DFT results

Q: What does PET-MAD-S 1.6+D3(BJ) (machine-learned potential) give for GaAl2P3 [C222] (-1% biaxial strain in the (010) plane)?
A: The energy relative to the unstrained cell is 1.608 meV/atom and the mean in-plane stress, positive in tension is -1.308 GPa.

Q: What does LDA (VWN) give for SmPd2Ga2 [I4/mmm] (biaxially strained by +2% in the (110) plane)?
A: The density of states within about 0.2 eV of the Fermi level is 2.373 states/eV per atom, the spin polarisation near the Fermi level is 78.57 % and the largest spin moment on one atom is 5.606 μB.

Q: What does r2SCAN meta-GGA give for ScCu2AlO4 [P-3m1]?
A: The electron effective mass is 0.63 electron masses.

Task: estimate the r2SCAN meta-GGA result for Sn5Si7 [Cm].
Answer: shortest distance from Si to its first shell of neighbours 2.361 Å and longest distance from Si to its first shell of neighbours 2.631 Å

Task: estimate the DFT (PBE) result for TaSi3C2Ge2 [Pm].
Answer: density 6.163 g/cm³, mean distance to the nearest neighbour 2.055 Å, lattice constant a 5.126 Å, lattice constant b 2.994 Å, lattice constant c 7.627 Å and β of the conventional cell 90.52 °

Q: What does r2SCAN meta-GGA give for PdNiGeSi [P2_1/m] (remark: doubtful: it includes the strain energy of another functional's geometry)?
A: The formation energy is -0.40 eV per atom.

Q: What does r2SCAN meta-GGA give for CuPt-ordered Ga2AsSb [R3m]?
A: The density of states within about 0.2 eV of the Fermi level is 0.011 states/eV per atom.

Task: estimate the MACE-MPA-0 (machine-learned potential) result for Zn2InGaAl2O8 [Pm].
Answer: lowest optical phonon at the zone centre (negative if imaginary) 90.89 cm⁻¹

Task: estimate the DFT (PBE) result for Rb3MnF6 [I4/mmm].
Answer: calculated band gap 1.17 eV

Q: What does DFT (PBE) give for Sn2CSi5 [Cmm2]?
A: The formation energy is 0.39 eV per atom.

Task: estimate the PBE+D3(BJ) result for VSnS4 [P3m1].
Answer: formation energy -0.66 eV per atom

Q: What does r2SCAN meta-GGA give for Sc2AlBN4 [Pm]?
A: The density is 3.801 g/cm³, the mean distance to the nearest neighbour is 1.801 Å, the lattice constant a is 3.456 Å, the lattice constant b is 3.151 Å, the lattice constant c is 7.369 Å and the β of the conventional cell is 90.22 °.

Task: estimate the DFT (PBE) result for full-Heusler CrCo2Al.
Answer: density of states within about 0.2 eV of the Fermi level 0.922 states/eV per atom, mean Fermi velocity 1.331 10⁵ m/s, spin polarisation near the Fermi level 99.61 % and largest spin moment on one atom 1.462 μB

Task: estimate the PBE+D3(BJ) result for SbI3Cl8 [P-1] (remark: without LO-TO splitting).
Answer: highest zone-center phonon 341 cm⁻¹

Q: What does rev-vdW-DF2 give for HfSeTe [P-6m2]?
A: The formation energy is -0.90 eV per atom.

Task: estimate the DFT (PBEsol) result for 15R-ZnS [R3m] (at 3 GPa).
Answer: volume 18.6 Å³ per atom
Experiment gives ZnS (15-layer polytype, R3m) at ambient pressure a volume of 19.85 Å³/atom (diffraction).

Task: estimate the PBE+U result for CuNi2P2O8 [P2_1/c].
Answer: largest spin moment on one atom 1.800 μB

Task: estimate the DFT (PBEsol) result for Sc3Ga2AlN6 [Cm] (fixed Sc3In2AlN6 cell).
Answer: mean distance to the nearest neighbour 2.147 Å and mean distance from the Ga site to its 6 nearest neighbours 2.244 Å

Task: estimate the MACE-MPA-0 (machine-learned potential) result for NaLiAl2O4 [C222_1] (remark: without LO-TO splitting).
Answer: highest zone-center phonon 840 cm⁻¹

Task: estimate the r2SCAN meta-GGA result for TiMoCSi [R3m].
Answer: lattice constant a 3.074 Å, lattice constant c 19.14 Å, density 5.850 g/cm³, mean distance to the nearest neighbour 2.245 Å, shortest distance from Ti to its first shell of neighbours 2.098 Å and longest distance from Ti to its first shell of neighbours 2.098 Å

Q: What does DFT (PBE) give for VPt2Pd [P2_1/m]?
A: The formation energy is -0.41 eV per atom.

Q: What does PBE+U give for BiInMn2O6 [R3]?
A: The largest spin moment on one atom is 4.430 μB.

Q: What does DFT (PBEsol) give for Ca3Au3SbPAs [P-6] (remark: doubtful)?
A: The density of states within about 0.2 eV of the Fermi level is 0.069 states/eV per atom.

Task: estimate the LAK result for MoGeHf [I4mm].
Answer: density of states within about 0.2 eV of the Fermi level 0.305 states/eV per atom and mean Fermi velocity 3.167 10⁵ m/s

Q: What does DFT-LDA give for MgZnO2 [R3m] (biaxially strained by -2% in the (10-10) plane)?
A: The calculated band gap is 1.57 eV.
As measured, Mg0.5Zn0.5O (alloy) has a band gap of 4.5 eV (film).

Task: estimate the PBE+D3(BJ) result for alpha-PtO2 [P6_3mc] (-2% [1-100] uniaxial strain).
Answer: energy relative to the unstrained cell 4.767 meV/atom and uniaxial stress, positive in tension -6.069 GPa

Task: estimate the DFT (PBE) result for MnPdPtNi [Pmmm].
Answer: volume 13.9 Å³ per atom

Task: estimate the DFT (PBE) result for Ga2AlP3 [I-4m2] (external pressure of 8 GPa) (remark: without LO-TO splitting).
Answer: highest zone-center phonon 476 cm⁻¹

Q: What does r2SCAN meta-GGA give for YSc2InN4 [P2/m] (biaxially strained by +2.4% in the (001) plane)?
A: The lattice constant a is 5.801 Å, the lattice constant b is 3.376 Å, the lattice constant c is 5.685 Å, the density is 5.566 g/cm³, the mean distance to the nearest neighbour is 2.320 Å and the shortest distance from Y to its first shell of neighbours is 2.397 Å.

Q: What does DFT-LDA give for GeBi2Sb2Te7 [P3m1] (biaxially strained by -1% in the (0001) plane) (remark: doubtful: the gap is so narrow that the bands may be inverted)?
A: The hole mass (harmonic mean over directions) is 0.050 m_e.

Q: What does HSE06@PBE give for K2Ge2Br3I3 [Cm]?
A: The calculated smallest direct gap is 0.919 eV.

Task: estimate the HSEsol result for CsCuMoS4 [F-43m].
Answer: calculated smallest direct gap 2.313 eV